Simulation summary

BaZrO$_3$ (C222$_1$, No. 20), in the unit cell of BaTiO$_3$ / GW (G0W0@PBEsol) / calculated band gap E$_g$ 4.62 eV; vs measured: unstrained BaZrO3 (Pm-3m): band gap 5.1 eV (powder, UV-vis diffuse reflectance)
Ag3Al5 (P2/m) / MS-PBEl / atomic volume 16.6 Å³ per atom
AgAl$_3$ (P4/nmm, No. 129) / hybrid DFT (HSE06) (remark: doubtful: differences from other cells or methods may come from unequal k-meshes, smearings or other settings) / D(E) averaged from about 0.2 eV below to about 0.2 eV above E$_F$ 0.300 states/eV per atom
BaSrAl3GaO8 (P3) / DFT (r2SCAN) / highest zone-center phonon frequency of the computed cell 922.4 1/cm
BaSr2MgTe4 (Cmmm) / DFT-PBEsol / atomic volume 34.7 Å³ per atom
Nb$_2$Pb (I4/mmm, No. 139) / DFT-PBEsol / atomic volume 19.4 Å³ per atom
RbNaZn$_2$Sb$_2$ (P-3m1, No. 164) / DFT-PBEsol / calculated band gap E$_g$ 0.57 eV
MnCo3 (R-3m) / DFT (r2SCAN) / formation energy from the elements 0.02 eV/atom